Computed values

At the DFT (r2SCAN) level, HfTaTi2O8 [C2/m] (+3% biaxial strain in the (001) plane) shows a N(E) within ~0.4 eV of E$_F$ of 0.230 states/eV per atom, a spin polarization near the Fermi level of 87.84 %, a largest on-site spin moment of 0.437 μ_B, a strain energy per atom of 20.61 meV atom⁻¹ and a half-trace of the in-plane stress tensor (compression negative) of 9.749 GPa.
At the DFT (r2SCAN) level, Sc3Ag3MnSe8 [R-3m] shows a N(E) within ~0.4 eV of E$_F$ of 0.236 states/eV per atom, a spin polarization near the Fermi level of 30.83 % and a largest on-site spin moment of 3.586 μ_B.
At the DFT-LDA level, NiPdNa$_2$O$_4$ [P2/m] (up-up-down magnetic order) shows a N(E) within ~0.4 eV of E$_F$ of 0.431 states/eV per atom, a spin polarization near the Fermi level of 10.20 %, a largest on-site spin moment of 1.369 μ_B and a relative energy E$_{rel}$ (ferromagnetic start = 0) of 14.36 meV per Ni atom.
According to SCAN+rVV10, 4H-NbSe2 [P-6m2] has a N(E) within ~0.4 eV of E$_F$ of 0.707 states/eV per atom.
According to r²SCAN+rVV10, Mo$_2$ZrS$_8$ [C2/m] has a N(E) within ~0.4 eV of E$_F$ of 0.172 states/eV per atom.
According to r²SCAN+rVV10, Ge5Si8C [R3m] (-3% biaxial strain in the (0001) plane) has a N(E) within ~0.4 eV of E$_F$ of 0.083 states/eV per atom.
According to hybrid DFT (HSE06), Ga$_3$Cu$_2$NiZrSc$_2$ [Amm2] has a N(E) within ~0.4 eV of E$_F$ of 0.363 states/eV per atom.
According to DFT-LDA, MnLiAs [P4/nmm] has a N(E) within ~0.4 eV of E$_F$ of 0.375 states/eV per atom and a largest on-site spin moment of 3.184 μ_B. In experiments on it, the ordered moment is 3.72 μB (for Mn, at 1.6 K, by neutron diffraction, on a powder).
At the OFR2 level, HgCuAgGeSe$_4$ [Ama2] (+2.4% strain applied along the [100] axis) shows a N(E) within ~0.4 eV of E$_F$ of 0.441 states/eV per atom.
At the DFT (r2SCAN) level, Sr3Rh7Cu2 [R-3m] (at 10 GPa) shows a N(E) within ~0.4 eV of E$_F$ of 0.974 states/eV per atom.
According to vdW-DF2, Nb$_4$Ti$_2$ZrHfGe$_4$ [Amm2] has a N(E) within ~0.4 eV of E$_F$ of 0.572 states/eV per atom.
According to DFT-LDA, CrN (chromium nitride) [I4/mmm] (-3% strain applied along the [100] axis) has a N(E) within ~0.4 eV of E$_F$ of 0.816 states/eV per atom and a largest on-site spin moment of 1.630 μ_B. Experimentally, unstrained CrN (phase not stated) has an ordered moment of 2.4 μB (for Cr, 77 K).
At the DFT-LDA level, Al$_3$GaInO$_8$ [Cm] (remark: doubtful: the average over energy may be far from the value at the Fermi level itself, and can even change the other way) shows a N(E) within ~0.4 eV of E$_F$ of 0.415 states/eV per atom.
According to DFT (PBEsol), Fe$_7$CaO$_{12}$ [Im$\bar{3}$] (remark: not the ground state) has a N(E) within ~0.4 eV of E$_F$ of 0.829 states/eV per atom, a spin polarization near the Fermi level of -79.64 % and a largest on-site spin moment of 2.633 μ_B.
According to hybrid DFT (HSE06), Mn3Pt5 [P2/m] (+1% biaxial strain in the (001) plane, other dimensions held) has a N(E) within ~0.4 eV of E$_F$ of 0.364 states/eV per atom and a largest on-site spin moment of 4.335 μ_B.
At the hybrid DFT (HSE06) level, SnSTe [Pmna] (remark: doubtful: a label or description may not fit the structure that was computed) shows a N(E) within ~0.4 eV of E$_F$ of 0.093 states/eV per atom.
According to DFT (r2SCAN), ScAuAl [P-62c] (+1.6% biaxial strain in the (10-10) plane, other dimensions held) has a N(E) within ~0.4 eV of E$_F$ of 0.451 states/eV per atom and a half-trace of the in-plane stress tensor (compression negative) of 3.863 GPa.
According to DFT-LDA, MoV$_{11}$ [Immm] (+0.75% strain applied along the [010] axis) has a N(E) within ~0.4 eV of E$_F$ of 1.538 states/eV per atom.
According to OFR2, TiPdGe [Pnma] has a N(E) within ~0.4 eV of E$_F$ of 0.440 states/eV per atom.
According to DFT (PBEsol), Ni7PtSn8 [P-3m1] has a N(E) within ~0.4 eV of E$_F$ of 0.458 states/eV per atom.
According to MGGAC, Sn$_3$WS$_6$Se$_2$ [Pm] has a N(E) within ~0.4 eV of E$_F$ of 0.178 states/eV per atom.
At the DFT (r2SCAN) level, AlFe$_3$Mn$_2$S$_8$ [R$\bar{3}$m] shows a N(E) within ~0.4 eV of E$_F$ of 0.263 states/eV per atom, a spin polarization near the Fermi level of -57.89 % and a largest on-site spin moment of 3.949 μ_B.
At the DFT (PBEsol) level, Sn$_3$Si$_5$C$_6$Ge$_2$ [P3m1] (-0.8% (0001) biaxial strain) shows a N(E) within ~0.4 eV of E$_F$ of 0.160 states/eV per atom.
According to DFT (PBEsol), HfRhPb [Pnma] (+1.5% uniaxial strain along [100]) has a N(E) within ~0.4 eV of E$_F$ of 0.554 states/eV per atom, a strain energy per atom of 0.778 meV atom⁻¹ and a uniaxial normal stress (compression negative) of 1.042 GPa.
According to r²SCAN+D3(BJ), NbMo3Se7Te [P3m1] has a N(E) within ~0.4 eV of E$_F$ of 0.254 states/eV per atom.
According to DFT (r2SCAN), La6TiNbBi10 [P-31m] has a N(E) within ~0.4 eV of E$_F$ of 0.505 states/eV per atom.
According to DFT (PBEsol), Y4SnPTe2 [Imma] has a N(E) within ~0.4 eV of E$_F$ of 0.286 states/eV per atom, a Voigt–Reuss–Hill shear modulus of 40.82 GPa, an E$_{VRH}$ of 102.3 GPa, a VRH Poisson's ratio of 0.253, a polycrystalline longitudinal sound velocity of 4.588 km/s and a v$_t$ (polycrystal) of 2.639 km/s.
At the hybrid DFT (HSE06) level, CdZnGa$_2$La$_2$ [P$\bar{3}$m1] shows a N(E) within ~0.4 eV of E$_F$ of 0.515 states/eV per atom.
At the HISS+SOC level, Sc$_4$SiSe$_2$S [Cmmm] shows a N(E) within ~0.4 eV of E$_F$ of 0.307 states/eV per atom.
At the rev-vdW-DF2 level, Ta$_8$SeS$_3$ [I4mm] (at p = 3 GPa) shows a N(E) within ~0.4 eV of E$_F$ of 0.524 states/eV per atom.
According to DFT (r2SCAN), SnIn$_4$Sb$_2$Se [Aem2] has a N(E) within ~0.4 eV of E$_F$ of 0.058 states/eV per atom and a ΔE relative to the I$\bar{4}$2m configuration of 13.82 meV atom⁻¹.
At the TM level, IrRuNb$_2$O$_8$ [Imm2] (+1% (001) biaxial strain) shows a N(E) within ~0.4 eV of E$_F$ of 0.223 states/eV per atom, a spin polarization near the Fermi level of -30.62 %, a largest on-site spin moment of 0.650 μ_B, a strain energy per atom of 2.390 meV atom⁻¹ and a half-trace of the in-plane stress tensor (compression negative) of 3.692 GPa.